First-principles data

## LiGaS2 (I-42d)
r2SCAN+rVV10 results
formation enthalpy: -1.19 eV atom⁻¹

## NaSbS2 (Pm)
r²SCAN results
m*e along the lightest axis: 0.10 m_e
effective electron mass mn* in the direction of largest mass: 1.15 m_e
conduction-band density of states effective mass: 0.35 m_e
interband spacing to the next-higher band at the electron band edge: 1.36 eV
closest approach in energy of the next band to the lowest conduction band in the vicinity of the CBM: 1.05 eV
mh* along the lightest direction: 0.12 m_e

## KSn2I5 (I4/mcm)
HSE results
computed minimum direct band gap: 2.08 eV

## LiHCl2 (Pmn21)
r²SCAN results
formation enthalpy: -1.31 eV atom⁻¹

## LiCo2Si (Fm-3m)
GGA-PBEsol results
volume per atom: 9.8 Å³ per atom

## anti-K2NiF4-type Ca4Sb2O
r²SCAN results
formation enthalpy: -1.86 eV atom⁻¹

## CsGe2Br5 (P21/m)
HSE06+D3 results
formation enthalpy: -0.97 eV atom⁻¹

## MgBC (P63/mmc)
r²SCAN results
net magnetization: 0.00 μB/atom

## CsTlO2 (C2/c)
r²SCAN results
ρ_calc: 6.51 g/cm^3

## Li4Al3Si3O12Br (P-43n)
r2SCAN+rVV10 results
volume per atom: 13.1 Å³ per atom

## Cd(NO3)Br (P21)
r2SCAN+rVV10 results
energy above the convex hull of competing phases: 39 meV atom⁻¹

## ordered Mg0.75Zn0.25O (Pm-3m)
r²SCAN results
remark: without LO-TO splitting
highest-frequency Γ mode without LO–TO splitting: 534 1/cm

## CaMgSn2O6 (R3)
r²SCAN results
net magnetization: 0.00 μB/atom

## Co2AsTe2 (P63/mmc)
linear response in r2SCAN results
electron-phonon mass enhancement parameter λ: 0.44

## rock-salt TiN (Fm-3m)
anisotropic Eliashberg theory in PBEsol results
Tc obtained by solving the anisotropic Eliashberg equations: 9.1 K
measured: superconducting temperature = 5.5 K (NaCl type, 4% vacancies)

## Pa2SnO6 (P-31m)
r2SCAN+rVV10 results
largest principal effective mass of holes: 2.38 m_e
energy separation between the highest and second-highest valence bands at the VBM k-point: 2.01 eV
closest approach in energy of the next band to the lowest conduction band in the vicinity of the CBM: 0.43 eV
smallest separation ΔE_min to the next band for near-edge hole states: 1.90 eV

## corundum-type V2O3
HSE results
computed bandgap: 1.59 eV
measured: V2O3 (phase not stated): band gap = 0.6 eV (approximate, insulating phase below about 150 K)

## B2TeSe4 (I4/m)
r2SCAN+rVV10 results
ρ_calc: 5.14 g/cm^3
energy above the convex hull of competing phases: 11 meV atom⁻¹
atomisation energy per atom: 3.84 eV atom⁻¹

## Ta3Te2 (I4/mmm)
r2SCAN+rVV10 results
net magnetization: 0.00 μB/atom

## PtSnSe (Pca21)
GGA-PBE results
computed bandgap: 0.14 eV

## ZnGaAl2Sb4 (I-42m)
GGA-PBEsol results
mean linear thermal expansion coefficient at 300 K (full QHA, PBEsol): 5.4 ppm/K
magnitude ratio of negative to positive mode contributions to the CTE at 300 K (PBEsol): 42 %

## Rh6BiSbAs3 (P-6m2)
GGA-PBE results
net magnetization: 0.00 μB/atom

## RuBe3 (Pm-3n)
the learned potential PET-MAD, at its own relaxed structure and not DFT's results
equilibrium volume predicted by a machine-learned interatomic potential: 9.69 Å³ per atom
E_f (MLIP energies, MLIP-relaxed geometries): -0.085 eV atom⁻¹
formation energy with respect to competing phases, with relaxations and energies from the same ML interatomic potential: 286 meV atom⁻¹

## KSc2F7 (Cmmm)
r2SCAN, of the electrons alone results
refractive index (RI): 1.514
n_max − n_min: 0.032

## AgGe2SbTe4 (R3m)
HSE results
computed bandgap: 0.39 eV

## CaMn2AsP (P21/m)
r2SCAN+rVV10 results
net magnetization: 0.00 μB/atom

## Li2S (Pnma)
r2SCAN, of the electrons alone, at long wavelengths results
refractive index (RI): 2.023
n_max − n_min: 0.019

## ThPI (Pmmn)
r2SCAN+D4 results
ρ_calc: 5.61 g/cm^3
energy above the convex hull of competing phases: 132 meV atom⁻¹

## TaOF3 (Imm2)
r2SCAN+rVV10 results
ρ_calc: 6.69 g/cm^3
energy above the convex hull of competing phases: 55 meV atom⁻¹

## CsLuCdTe3 (Cmcm), temperature: 300, bands: hse06, carriers: electrons, doping: 19
phonons at Γ and the response to a field (r2SCAN+rVV10) results
low-frequency dielectric constant used as input to AMSET: 11.8
effective polar optical phonon energy: 15 meV

## iridarsenite (IrAs2)
r²SCAN results
volume per atom: 17.6 Å³ per atom
measured: volume = 17.34 Å³/atom (diffraction)

## LaRuGe (P4/nmm)
GGA-PBEsol results
logarithmically averaged phonon energy ħω_log: 11.7 meV
λL (clean limit): 73 nm
intrinsic coherence length ξ0: 365 nm
twice the first moment of the Eliashberg function α²F(ω): 110 meV²